DFT results

Calculations on H4GeNCl3 [#146] with DFT-r2SCAN (remark: doubtful: it includes the strain energy of another functional's geometry) yield a formation energy per atom of -0.7 eV per atom.

With DFT-HSE06, we obtain for W2Zr2N3 [#12] (-0.8% uniaxial deformation along [100]) a volume of 12 Å3/atom.

With WC, we obtain for Al6NP4As [#156] (remark: doubtful: it includes the strain energy of another functional's geometry) a formation energy per atom of -0.5 eV per atom.

With rVV10, we obtain for NbHfSe3Te [#156] (remark: without LO-TO splitting) a highest-frequency Γ mode without LO–TO splitting of 253 cm⁻¹.

With DFT-HSE06, we obtain for Cu3CoTi4 [#107] ((001) in-plane biaxial strain of +0.8%) a volume of 14 Å3/atom.

With DFT-r2SCAN, we obtain for CdZn5STe3Se2 [Pm] (on the lattice of MgZn5STe3Se2) a hole effective mass (harmonic mean over directions) of 0.300 m_e.

Calculations on Bi2Ag6Cu [#189] with DFT-PBEsol yield a formation energy per atom of 0.1 eV per atom.

With DFT-r2SCAN, we obtain for CaPb2O5 [P-1] (remark: doubtful) a hole effective mass (harmonic mean over directions) of 1.805 m_e.

With DFT-r2SCAN, we obtain for cassiterite (SnO2) ((100) in-plane biaxial strain of -0.75%) a theoretical minimum direct band gap of 1.823 eV. In the lab, SnO2 (P42/mnm) shows a band gap of 3.6 eV (n-type).

Calculations on BaCsH3 [#221] with DFT-PBEsol yield a lowest zone-center optical phonon frequency (negative if imaginary) of -266.7 cm⁻¹.

With DFT-PBEsol, we obtain for ScIrBa2O6 [#225] a formation energy per atom of -2.5 eV per atom.

Calculations on PbZnPt3Sb [#38] with DFT-PBEsol yield an electronic density of states near the Fermi level (within about 0.4 eV) of 0.369 states/eV per atom.

Calculations on TlAgNa2F6 [#146] ((11-20) in-plane biaxial strain of -1%) with DFT-HSE06 yield a theoretical energy band gap of 2.9 eV.

With DFT-HSE06, we obtain for PdNiPt8La2 [#191] an electronic density of states near the Fermi level (within about 0.4 eV) of 0.539 states/eV per atom.

With MACE-MPA-0 (machine-learned potential), we obtain for Zr3W2 [I4/mmm] (-1.6% uniaxial strain along [001]) a volume of 20 Å3/atom.

With PET-MAD-S 1.6 (machine-learned potential), we obtain for Al4Ti8CN3 [#164] (-3% uniaxial deformation along [1-100]) a volume of 13 Å3/atom.

With SevenNet-0+D3(BJ) (machine-learned potential), we obtain for C5H13Cl3N2Mn [P21] a formation energy per atom of -0.5 eV per atom.

With r2SCAN+D3(BJ), we obtain for MoNbZr2S8 [#44] a formation energy per atom of -1.4 eV per atom.

Calculations on S [P3221] with DFT (LDA) (remark: doubtful: it relaxed to a cell whose proportions differ from the given one's by over 8%; without LO-TO splitting) yield a highest-frequency Γ mode without LO–TO splitting of 438 cm⁻¹. Measurements on S (Fddd) find a highest zone-centre phonon of 476.8 cm⁻¹ (vibrational spectroscopy below 20 K).

Calculations on ordered Sn0.75Ge0.25 [#122] with HSE12+SOC yield an electronic density of states near the Fermi level (within about 0.2 eV) of 0.403 states/eV per atom.

With DFT-PBEsol, we obtain for Al4AuCaGe2 [#166] a formation energy per atom of -0.4 eV per atom.

Calculations on Sr6CSeCl6 [#123] with DFT-PBEsol yield a volume of 29 Å3/atom.

With BEEF-vdW, we obtain for GeHfS2Te2 [#164] a formation energy per atom of -0.4 eV per atom.

With SevenNet-0+D3(BJ) (machine-learned potential), we obtain for SrCa4MgS6 [C2/m] a volume of 22 Å3/atom.

Calculations on Ga4BPAs4 [#44] with vdW-DF3-opt2 yield a theoretical energy band gap of 0.2 eV.

With DFT-PBEsol, we obtain for Tl2LiMnH6 [P-3m1] (at 6 GPa) a volume of 10 Å3/atom.

Calculations on RuW3N4 [#42] with DFT-PBEsol yield a volume of 10 Å3/atom.

With DFT-PBEsol, we obtain for Cd2Sn3O8 [C2/m] a formation energy per atom of -1.5 eV per atom.

With DFT-PBEsol, we obtain for Al4Ga2LuP7 [#44] a volume of 21 Å3/atom.

Calculations on Ga5OsU [#123] with CHGNet 0.3.0 (machine-learned potential) yield a volume of 18 Å3/atom.

Calculations on MoWTaS6 [#8] with r2SCAN+D3(BJ) yield an a-axis lattice constant of 12.23 Å, a b-axis length of 3.231 Å, a cell parameter along the c axis of 9.604 Å, a calculated density of 6.607 g/cm^3, an average nearest-neighbor distance ⟨dNN⟩ of 2.412 Å and a conventional unit cell angle β of 120.1 degrees.

Calculations on ordered Zr0.5Ti2.5S4 [#65] (-3% uniaxial deformation along [001]) with DFT-r2SCAN (remark: doubtful) yield a strain energy per atom of 7.620 meV per atom.